First-principles data

PBE predicts that orthorhombic Y<sub>2</sub>CoZn<sub>4</sub>Pb<sub>4</sub> [Pmm2, #25] has a volume of 22.4 A^3/atom. PBEsol gives cubic Ti<sub>3</sub>Fe<sub>5</sub> [Im-3m, #229] an a-axis length of 5.776 Å, a volumetric mass density of 7.288 g cm⁻³, a mean nearest-neighbour distance of 2.501 Å, a min. Fe–1NN distance of 2.501 Å and a longest Fe bond length in the first coordination shell of 2.501 Å. LDA gives trigonal Al<sub>4</sub>B<sub>2</sub>N<sub>3</sub>Sb<sub>3</sub> [P3m1, #156] a calculated electronic band gap of 0.00 eV. SCAN predicts that hexagonal lithium antimonide has a formation energy from the elements of -0.69 eV per atom. PBEsol predicts that monoclinic Ag<sub>2</sub>CuSn [P2<sub>1</sub>/m, #11] (+1% (001) biaxial strain) has an a-axis length of 4.927 Å, a lattice parameter b of 4.615 Å, a c-axis lattice parameter of 5.920 Å, a volumetric mass density of 9.819 g cm⁻³, a mean nearest-neighbour distance of 2.750 Å and a min. Ag–1NN distance of 2.718 Å. LDA gives LaFeTe3 [Pm-3m] a total magnetic moment per atom of 0.42 Bohr magnetons per atom. LDA predicts that rock-salt sodium iodide has a direction-averaged optical dielectric constant of 3.632, a polarization-averaged long-wavelength refractive index of 1.906 and a linear birefringence (e-ray index minus o-ray index) of 0.000. In the lab, it shows an electronic permittivity of 3 (rock-salt) and a refractive index of 1.775 (NaCl type, at 589 nm, 291 K). PBEsol predicts that rutile tin dioxide [P4<sub>2</sub>/mnm, #136] (uniaxially strained by -2% along [001]) has a ⟨ε<sub>⊥</sub>⟩ of 0.749 %. PET-OMat-S (machine-learned potential) predicts that monoclinic SrHfC<sub>4</sub> [C2/m, #12] has a volume of 13.9 A^3/atom. PET-OMat-S (machine-learned potential) predicts that orthorhombic NbTi<sub>3</sub>Si<sub>4</sub> [Pmmm, #47] (remark: without LO-TO splitting) has a highest optical phonon frequency at Γ of 380 cm⁻¹. GFN1-xTB (tight binding) gives trigonal Ga<sub>6</sub>N<sub>5</sub>P [P3m1, #156] a volume of 14.7 A^3/atom. r2SCAN gives indium antimonide-I a volume of 35.3 A^3/atom. In experiments on it, the volume is 33.85 Å³/atom (diffraction).